When IrSBr5 [C2] is calculated with r2SCAN+rVV10, the V/N is 31 A^3/atom.
We ran DFT-PBE on TmCoNi2Be2 [Cmmm] and found that its V/N is 12 A^3/atom.
When ReAlSi [I4mm] is calculated with DFT-PBE, the V/N is 14 A^3/atom.
When Th2(CN2)N2 [P-1] is calculated with r2SCAN+rVV10, the V/N is 15 A^3/atom.
We ran DFT-PBE on Rb2NiO2 [I4/mmm] and found that its V/N is 24 A^3/atom. As measured, it has a volume of 22.82 Å³/atom (diffraction).
We ran r2SCAN+rVV10 on vanadium phosphorus trisulfide [R-3] and found that its V/N is 19 A^3/atom.
When SnHPO3 [Cc] is calculated with r2SCAN+rVV10, the V/N is 14 A^3/atom. When it is measured, the volume is 14.62 Å³/atom (295 K, diffraction).
When Li10Tl2S7 [Pmm2] is calculated with r2SCAN+rVV10, the V/N is 18 A^3/atom.
We ran DFT (r2SCAN) on ordered K1.6Na0.4O [I4/m] (spin-unpolarized) and found that its V/N is 20 A^3/atom.
We ran DFT (r2SCAN) on Re3PdSi4 [R3] and found that its V/N is 14 A^3/atom.
When PdSe2Br6 [P-1] is calculated with HSEsol, the V/N is 33 A^3/atom.
When ZnSi4P4Br2 [R-3m] is calculated with DFT (r2SCAN), the V/N is 23 A^3/atom.
We ran r2SCAN+rVV10 on Cr2SeSI2 [Imm2] and found that its V/N is 26 A^3/atom.
When NaTi2S4 [R-3m] is calculated with DFT (r2SCAN), the V/N is 19 A^3/atom.
We ran r2SCAN+rVV10 on LaAcTe2 [R-3m] and found that its V/N is 36 A^3/atom.
We ran DFT (r2SCAN) on Y2Sn5 [Pmmn] and found that its V/N is 27 A^3/atom.
When BeAlO(BO3) [P2_1] is calculated with hybrid DFT (HSE06), the V/N is 9 A^3/atom.
When Cs2MgTeS [Ima2] is calculated with HSEsol, the V/N is 38 A^3/atom.
We ran r2SCAN+D3 on caustic soda [I4_1md] and found that its V/N is 9 A^3/atom. As measured, NaOH (P21/m) has a volume of 10.98 Å³/atom (diffraction).
When alpha-manganese monosulfide [Fm-3m] is calculated with DFT-PBE, the V/N is 17 A^3/atom. Measurements on MnS (Fm-3m) find a volume of 17.82 Å³/atom (diffraction).
We ran DFT (r2SCAN) on KYGeS4 [P21] and found that its V/N is 26 A^3/atom.
When Mg3Au5 [Cmmm] is calculated with DFT (r2SCAN), the V/N is 17 A^3/atom.
When YIrSn [P-62m] is calculated with DFT (r2SCAN), the V/N is 21 A^3/atom.
When BaCrO3 [P6_3/mmc] is calculated with r2SCAN+U, the V/N is 14 A^3/atom.
We ran DFT-PBE on MnNiPt [Pmma] and found that its V/N is 13 A^3/atom.
We ran DFT (r2SCAN) on LiMo3Se3 [Pmna] and found that its V/N is 22 A^3/atom.
We ran r2SCAN+D4 on (S2Cl3)2(SO4) [C2] and found that its V/N is 22 A^3/atom.
We ran hybrid DFT (HSE06) on LiRaTeF [P4/nmm] and found that its V/N is 26 A^3/atom.
When BiAlO3 [Cm] is calculated with optB86b-vdW, the V/N is 12 A^3/atom.
When Ni7O8 [Fm-3m] is calculated with r2SCAN+U, the V/N is 10 A^3/atom.
When Li2CoAl2 [I4/mmm] is calculated with DFT-PBE, the V/N is 14 A^3/atom.
We ran DFT (r2SCAN) on YbAl2O4Cl [P4/mmm] and found that its V/N is 13 A^3/atom.